Computed values

AuIn3Bi3 (I4mm, tetragonal) by PET-OMAD-S (machine-learned potential) (remark: doubtful: it relaxed to a cell whose proportions differ from the given one's by over 8%) → frequency of the lowest Γ-point optical mode (negative values denote imaginary frequencies) -28.31 cm-1
Na2SiAsP (Ima2) by HSE06 hybrid DFT → ΔE_f -0.4 eV/atom
AlCuS2 (R-3m) by B1WC → calculated smallest direct gap 3.319 eV; vs experiment: AlCuS2 (chalcopyrite, I-42d): band gap 3.5 eV (298 K)
La3Al15Si5O37 (Cc, monoclinic) by DFT (PBEsol) (remark: doubtful: the cell isn't fully relaxed) → frequency of the lowest Γ-point optical mode (negative values denote imaginary frequencies) 63.13 cm-1
TaNb2Si6 (P1) by HSE06 hybrid DFT (remark: doubtful: it includes the strain energy of another functional's geometry) → ΔE_f -0.6 eV/atom
CaNiF6 (R-3) by DFT (PBEsol) → calculated smallest direct gap 1.538 eV
Ca2H3Br (P-3m1, trigonal), +1.6% axial strain in the [0001] direction by HSE06 hybrid DFT → mean lateral strain ε_lat -0.209 %
Hf5TaSiC3 (P3m1, trigonal) by DFT (PBEsol) → DOS near E_F (about ±0.2 eV) 0.487 states/eV per atom
Ba2Au4Zn3Ga (P-4m2, tetragonal), +3% biaxial strain parallel to (001) by r2SCAN meta-GGA → mean atomic volume 23 A^3/atom
Na2InBiBr6 (R3, rhombohedral) by PET-OMat-S (machine-learned potential) → ΔE_f -1.2 eV/atom
ordered ReSe0.75Te1.25 (Cm, monoclinic) by DFT-LDA (remark: doubtful: it includes the strain energy of another functional's geometry) → ΔE_f 0.1 eV/atom
UCo2Ge2 (I4/mmm, tetragonal) by WC → calculated energy band gap 0.0 eV; vs experiment: band gap 0 eV (LT, ThCr2Si2 type, a metal, no gap)
UGe3 (Pm-3m, cubic) by MACE-MPA-0 (machine-learned potential) → mean atomic volume 19 A^3/atom; vs experiment: volume 18.60 Å³/atom (diffraction)
RbKIn2P2O (I4mm, tetragonal) by r2SCAN meta-GGA → mean atomic volume 24 A^3/atom
CaSb (P6_3/mmc, hexagonal), ε_biax = +4.5% in the (0001) plane, all other strains zero by TPSSh (remark: doubtful) → energy difference ΔE with respect to the unstrained lattice 32.51 meV per atom
Bi2Sb2O3 (R-3m, rhombohedral) by vdW-DF3-opt2 → mean atomic volume 21 A^3/atom